First-principles data

compound & space group & theory & remark & static dielectric constant & experimental value \\
\hline
eskolaite (chromia) & - & DFT (PBEsol) & - & 16.3 & static permittivity = 12.83 (average over crystal directions) \\
magnesium oxide & - & DFT (PBEsol) & - & 10.4 & static permittivity = 10 (cubic) \\
BIBO (bismuth triborate) & - & PBE0 & - & 7.9 & static permittivity = 12 (α, single crystal, 298 K, eps11 component, constant stress, impedance method) \\
dolomite CaMg(CO3)2 & R-3 & r2SCAN+D4 & - & 7.4 & static permittivity = 8 (dolomite) \\
YAG (YAG) & Ia$\bar{3}$d, #230 & PBE+D3 & - & 11.8 & static permittivity = 10.6 (garnet, single crystal, microwave frequency) \\
NdPO4 & P21/c & revPBE+D3 & - & 11.7 & static permittivity = 10.3 (ceramic, microwave frequency) \\
BaTe$_4$O$_9$ & C2/c, #15 & DFT (PBEsol) & - & 18.8 & BaTe4O9 (phase not stated): static permittivity = 17.5 (ceramic, microwave frequency (GHz)) \\
β-potassium chromate & - & HSE06+D3 & - & 6.9 & static permittivity = 7.3 (293 K) \\
wolframite-type MgWO4 & P2/c & BLYP & - & 15.3 & static permittivity = 18 (298 K, eps11 component, 5-500 kHz) \\
rutile tin dioxide & - & HSEsol & - & 10.8 & static permittivity = 14 (cassiterite, natural mineral grains) \\
bismuthinite (bismuth sulfide) & - & r2SCAN+rVV10 & - & 65.8 & static permittivity = 100 (single crystal) \\
BaGa2Ge2O8 & P21/c & r2SCAN+D3 & - & 7.1 & static permittivity = 7 (P21/a, ceramic, at ~13 GHz, 98% dense) \\
Ba$_3$V$_4$O$_{13}$ & C2/c, #15 & r2SCAN+rVV10 & - & 9.6 & static permittivity = 9.6 (polycrystal, microwave dielectric measurement) \\
Ag2MoO4 & Fd-3m & r2SCAN0 & - & 9.7 & static permittivity = 8.08 (ceramic, microwave, sintered at 450 C) \\
beryllium aluminate & Pnma, #62 & revPBE+D3 & - & 9.0 & static permittivity = 8.93 (chrysoberyl) \\
silver dimolybdate & P$\bar{1}$, #2 & HSE06 hybrid DFT & it relaxed far from the starting structure & 14.4 & static permittivity = 13.3 (ceramic, microwave frequency, sintered at 460 °C) \\